First-principles data

At the r²SCAN level, LiF in R3m shows a theoretical energy gap of 8.33 eV. Experimentally, LiF (Fm-3m) has a band gap of 13.6 eV (direct).

At the HSE level, KPbLaCl6 in P-6 shows a theoretical energy gap of 5.24 eV.

At the r²SCAN level, SrNi2Ga5 in Immm shows a cell volume per atom of 17.1 Å³/atom.

According to r²SCAN, LaAgO2 in R-3m has a ρ_calc of 7.36 g/cm3, an energy relative to competing phases of 182 meV/atom and a cohesive energy of 5.33 eV per atom.

At the r²SCAN level, NaCrTe2 in P-3m1 shows a ρ_calc of 5.20 g/cm3, an energy relative to competing phases of -48 meV/atom and a cohesive energy of 3.04 eV per atom.

At the DD-r2SCANH with spin-orbit coupling level, KAgZnS2 in I-4m2 shows a theoretical energy gap of 2.45 eV.

At the HSE level, NaB2AsO6 in P-31c shows a theoretical smallest direct band-gap energy E_g,dir of 5.60 eV.

At the r2SCAN+rVV10 level, CsSn2Br5 in I4/mcm (remark: or more) shows an effective electron mass m_n* in the direction of largest mass of 50 m0.

At the GGA-PBEsol level, Li2Cu2H in R-3m shows a ΔH_f of -0.14 eV per atom.

At the GGA-PBEsol level, Rb2TlSn3F9 in Amm2 shows a ρ_calc of 4.59 g/cm3.

According to r²SCAN, AuSi in Cmcm has a ρ_calc of 10.42 g/cm3, a cohesive energy of 3.82 eV per atom and a total DOS at the Fermi energy of 0.293 per eV per atom.

At the r²SCAN level, ScTiH3 in R3m shows a cell volume per atom of 9.5 Å³/atom.

At the r2SCAN+rVV10 level, Ti(SCN)2Cl2 in P-1 shows a lowest zone-center optical phonon frequency of 54 1/cm, a highest Γ-point phonon frequency including LO–TO splitting of 2148 1/cm, a summed width of the hyperbolic frequency windows of 346 1/cm and a lowest polar phonon frequency of 86 1/cm.

According to r2SCAN+rVV10, CsPbCl3 in P4/mbm has a ΔH_f of -1.82 eV per atom.

According to r²SCAN, RbLiIBr in Cmcm has a ρ_calc of 3.53 g/cm3, an energy relative to competing phases of 4 meV/atom and a cohesive energy of 2.96 eV per atom.

At the r²SCAN level, SrS3 in P-421m shows a cell volume per atom of 22.6 Å³/atom.

According to r2SCAN+rVV10, Na2LiNdBi2 in P3m1 has a ρ_calc of 6.33 g/cm3 and an energy relative to competing phases of 38 meV/atom.

At the GGA-PBEsol level, ScTaC2 in P4/mmm shows an intrinsic (phonon-limited) resistivity along the easy transport direction at 300 K of 20.80 uOhm cm, a ρ_max/ρ_min over crystal directions of 1.02 and a line resistivity at 8 nm linewidth and 300 K (square cross-section) of 43.1 uOhm cm.

At the HSE level, NbSe2Cl2 in C2/m shows a theoretical energy gap of 1.51 eV.

At the r²SCAN level, Ti2H5 in R-3m shows a cell volume per atom of 6.2 Å³/atom.

According to a fit to the RPA's screening (on r2SCAN's bands), KCaICl2 in Cmcm has an inverse range of the dielectric screening of 1.24 Å⁻¹.

According to r²SCAN, CsPb2Nb3O10 in P4/mmm has a ΔH_f of -2.49 eV per atom.

At the r²SCAN level, Cs4K2Pd3C6 in P31m shows a ΔH_f of -0.04 eV per atom.

According to r²SCAN, KPdH2 in Cmcm has a ΔH_f of -0.31 eV per atom.

According to r²SCAN, BeCO3 in Ama2 has a magnetic moment of 0.00 Bohr magnetons per atom.

At the HSE level, TaTe4I in P-1 shows a theoretical energy gap of 0.69 eV.

According to r2SCAN+rVV10, SrCaPd10H in Cmmm has a theoretical energy gap of 0.00 eV.

According to G0W0 with spin-orbit coupling, TlSbP2Se6 in P21 has a theoretical energy gap of 2.27 eV. In the lab, it shows a band gap of 1.68 eV (powder, diffuse reflectance).

At the r²SCAN level, PaCl5 in C2/m (ISPIN = 1) shows a ΔH_f of -2.11 eV per atom. Experimentally, PaCl5 (C2/c) has a formation enthalpy of -1143 kJ/mol, or -1.974 eV/atom (298 K).

At the time-dependent r2SCAN level, V6RhSi in Pm-3 shows a main EELS peak energy (TDDFT) of 22.9 eV.

At the HSE level, Cs2AcIO6 in Fm-3m shows a theoretical energy gap of 4.41 eV.

According to r²SCAN, CaAl4 in I4/mmm has a cell volume per atom of 21.0 Å³/atom.